Calculated properties

Cu2MgSiSe3S in Cm / r2SCAN + SOC / ni at 900 K: 7.7e+15 cm^-3
Rb₂USi₄O₁₂ in P-1, T = 300 K / r2SCAN / wavenumber below which modes carry 50% of the heat in a polycrystal with 100 nm grains: 164 cm^-1 / wavenumber below which modes carry 90% of the heat in a polycrystal with 100 nm grains: 620 cm^-1
La₃RhO₆ in R-3 / r2SCAN (remark: without LO-TO splitting) / highest phonon wavenumber at q = 0 (without LO–TO splitting): 543 cm^-1
perovskite YTiO₃ / r2SCAN+U (remark: without LO-TO splitting) / highest phonon wavenumber at q = 0 (without LO–TO splitting): 643 cm^-1; vs experimental value: highest zone-centre phonon = 650 cm⁻¹ (single crystal, 80 K, polarized Raman scattering)
K₂S₃ (potassium trisulfide) in Cmc2₁ / r2SCAN+rVV10 / phonon cutoff frequency: 468 cm^-1 / maximum longitudinal phonon frequency at the Gamma point: 468 cm^-1 / centroid of the phonon DOS: 173 cm^-1 / TD derived from the average phonon frequency: 332 K / widest phononic band gap: 192 cm^-1 / zero-point energy: 32.1 meV atom⁻¹
SrZrN₂ in R-3m, negative charge carriers (e⁻) / r2SCAN + SOC (remark: The undoped crystal's own electrons and holes change the coefficient by 10 μV/K or more up to 10¹⁸ per cm³ at 600 K and up to 10¹⁹ at 900 K, and the second set's often at heavier doping and lower temperature too. Those values hang on the gap, and on giving electrons and holes the same relaxation time. r2SCAN usually makes a gap too narrow. HSE06 gives these bands a gap of 1.15 eV) / thermopower S with 1e+18 carriers/cm³ at room temperature: -461 μV/K / thermopower S with 1e+19 carriers/cm³ at room temperature: -267 μV/K / thermopower S with 1e+20 carriers/cm³ at room temperature: -102 μV/K / thermopower S with 1e+21 carriers/cm³ at room temperature: -26 μV/K
LaV3O9 in P21/m / r2SCAN / rms atomic displacement of lanthanum per Cartesian direction at 0 K: 0.037 Å / rms atomic displacement of vanadium per Cartesian direction at 0 K: 0.040 Å / rms atomic displacement of oxygen per Cartesian direction at 0 K: 0.063 Å
FeNbO₃F in P2₁/m, T = 300 K / r2SCAN+U / cutoff frequency for 50% of the phonon heat transport: 65 cm^-1 / cutoff frequency for 90% of the phonon heat transport: 427 cm^-1
VPt₈ in I4/mmm, T = 600 K / r2SCAN (remark: metallic, and in good metals electrons carry most of the heat; the lattice part leaves out scattering by electrons, so may be too high) / κph: 2.1 W m-1 K-1 / κ_lat without phonon-isotope scattering: 2.1 W m-1 K-1 / κph with boundary scattering for 100 nm grains: 1.9 W m-1 K-1 / lattice component of thermal diffusivity: 0.78 mm²/s / heat capacity at constant volume (Cv): 2.74 MJ/(m³ K) / anharmonic phonon line width in % of frequency (heat-capacity-weighted average): 3.6
CuCdAlS₃ in Cm, T = 300 K / r2SCAN / cutoff frequency for 50% of the phonon heat transport: 32 cm^-1 / cutoff frequency for 90% of the phonon heat transport: 114 cm^-1
C15b MgCu₄Sn / r2SCAN + SOC (remark: The undoped crystal's own electrons and holes change the coefficient by 10 μV/K or more up to 10²¹ per cm³ at 300 K, up to 10²¹ at 600 K and up to 10²¹ at 900 K, and the second set's often at heavier doping and lower temperature too. Those values hang on the overlap, and on giving electrons and holes the same relaxation time. r2SCAN can close a real gap. HSE06 gives these bands no gap) / Seebeck coefficient S of the undoped material at room temperature: 6 μV/K / Seebeck coefficient S of the undoped material at 600 K: 11 μV/K / Seebeck coefficient S of the undoped material at 900 K: 17 μV/K
CuAlTeSe in I2₁2₁2₁ / r2SCAN / frequency of the highest polar LO mode: 358 cm^-1
Bi₂OSe₂ in Ibam / r2SCAN (remark: has imaginary modes) / ε∞: 13.6 / refr. index: 3.69 / double refraction: 0.633 / R (below Eg): 0.329 / electronic part of the polarisability (αel): 23.4 Å³ per formula unit / frequency of the highest polar LO mode: 447 cm^-1
alpha-hafnium tungstate / r2SCAN / 11 component of the elastic stiffness tensor in Voigt notation: 161 GPa / 12 component of the elastic stiffness tensor in Voigt notation: 74.4 GPa / 44 component of the elastic stiffness tensor in Voigt notation: 29.5 GPa
GaAlSb₂ in I-42d, holes / HSE06 + SOC / thermopower S with 1e+18 carriers/cm³ at 900 K: 569 μV/K / thermopower S with 1e+19 carriers/cm³ at 900 K: 374 μV/K / thermopower S with 1e+20 carriers/cm³ at 900 K: 193 μV/K / thermopower S with 1e+21 carriers/cm³ at 900 K: 78 μV/K
BaLaCuO₃ in Cmcm, negative charge carriers (e⁻) / HSE06 + SOC / thermopower S with 1e+18 carriers/cm³ at 600 K: -668 μV/K / thermopower S with 1e+19 carriers/cm³ at 600 K: -469 μV/K / thermopower S with 1e+20 carriers/cm³ at 600 K: -271 μV/K / thermopower S with 1e+21 carriers/cm³ at 600 K: -85 μV/K